Calculated properties

PBE predicts that Ni3Ag3Sn2 in Pm has an Ag-site bond length averaged over the 12 nearest neighbours of 2.885 angstrom.

PBEsol gives VMo2N3 in #187 ((11-20) biaxial strain, ε = +0.8%) an out-of-plane strain ε⊥ for the (11-20) orientation of -0.577 %.

PET-MAD-S 1.6 (machine-learned potential) gives WCrO6 in #90 an average volume per atom of 13.4 Å3/atom.

PET-OMat-S (machine-learned potential) gives HfNbO4 in #7 (remark: without LO-TO splitting) a top zone-centre optical mode of 685 cm⁻¹.

r²SCAN gives hexagonal La2O3 in P-3m1 a calculated Eg of 4.28 eV. In experiments on it, the band gap is 5.5 eV.

PBEsol predicts that ordered Ga0.2Al0.8P0.8As0.2 in #160 (under 6 GPa pressure) has an average volume per atom of 19.6 Å3/atom.

SevenNet-0 (machine-learned potential) gives ThGe2 in I41/amd (-2.25% biaxial strain in the (001) plane) an energy difference ΔE with respect to the unstrained lattice of 8.488 meV per atom and an average in-plane normal stress (+ tensile, − compressive) of -2.731 GPa.

PBE predicts that SrZn2Ge2 in #139 (under 1.5 GPa pressure) has a density of states within about 0.2 eV of the Fermi energy of 0.234 states/eV per atom.

PET-OMat-S (machine-learned potential) gives MnPtNi6 in Fm-3m (+1.5% uniaxial strain along [001]) an average volume per atom of 11.8 Å3/atom.

TPSS predicts that ordered Al0.5In0.5GaS3 in #146 ((0001) biaxial strain, ε = +2.4%) has a calculated smallest direct gap of 1.220 eV.

PBE gives hexagonal sodium phosphide a B0 of 25 GPa. In the lab, Na3P (P63/mmc) shows a bulk modulus of 26.5 GPa (hexagonal Na3As-type, powder, 300 K, XRD pressure-volume data).

optB88-vdW gives Hf2TiS6 in P-3m1 (-0.8% biaxial strain in the (0001) plane) an orientationally averaged effective hole mass (harmonic average) of 0.577 mₑ.

r²SCAN predicts that α-zirconium in #194 has an average volume per atom of 23.5 Å3/atom. Measurements on it find a volume of 23.28 Å³/atom (diffraction).

PET-OMat-S (machine-learned potential) gives ordered Hg0.5Zn0.5Te in #115 (ε_[001] = -3%, uniaxial) an energy difference ΔE with respect to the unstrained lattice of 2.396 meV per atom and a uniaxial stress (+ tensile, − compressive) of -0.762 GPa.

PBE+D3(BJ) gives ScGaS3 in #156 (under 1.5 GPa pressure) an average volume per atom of 20.3 Å3/atom.

r²SCAN gives Hf3Zr3AlGe in R-3 an average volume per atom of 20.5 Å3/atom.